Computed values

cubic perovskite RbMgF3 [Pm-3m]
functional: PBEsol
average volume per atom: 13.3 Å³ per atom

Sc4CoNi3 [#25]
functional: PBEsol
average volume per atom: 15.8 Å³ per atom

VPd4Au3 [#69], (001) in-plane biaxial strain of -3%
functional: PET-OMat-S (machine-learned potential)
average volume per atom: 15.7 Å³ per atom

L11 PtCu [R-3m], -0.5% uniaxial strain along [11-20]
functional: PBEsol
average volume per atom: 13.4 Å³ per atom

IBr3 [#2], at a pressure of 2 GPa
functional: HSE06+D3
average volume per atom: 31.7 Å³ per atom

TaNb3AsP3 [#8], at a pressure of 20 GPa
functional: PET-OMat-S (machine-learned potential)
average volume per atom: 15.1 Å³ per atom

PbH3Br [#36]
functional: LDA
average volume per atom: 17.0 Å³ per atom

zinc titanium nitride (ZnTiN2) [#33]
functional: PBEsol
average volume per atom: 11.8 Å³ per atom

cesium hexafluorobromate (CsBrF6) [#166], uniaxially strained by -3% along [0001]
functional: PBEsol
average volume per atom: 19.0 Å³ per atom
observed: unstrained CsBrF6 (R-3): volume 17.48 Å³/atom (diffraction)

Mo3MnSe8 [#166]
functional: r2SCAN+rVV10
average volume per atom: 21.1 Å³ per atom

RbScSSe [#160]
functional: SevenNet-l3i5 (machine-learned potential)
average volume per atom: 26.1 Å³ per atom

Lu3CuGeS7 [#173], at a pressure of 5 GPa
functional: r2SCAN
average volume per atom: 18.5 Å³ per atom

Si2GeSn [#10]
functional: PBEsol
average volume per atom: 24.0 Å³ per atom

AgZnInSe3 [#8]
functional: MACE-MPA-0+D3(BJ) (machine-learned potential)
average volume per atom: 26.0 Å³ per atom

La2Y3ScS9 [#156]
functional: PBEsol
average volume per atom: 23.0 Å³ per atom

Sn4Si3Ge [#156], (0001) in-plane biaxial strain of -1.5%
functional: HSE06
average volume per atom: 26.7 Å³ per atom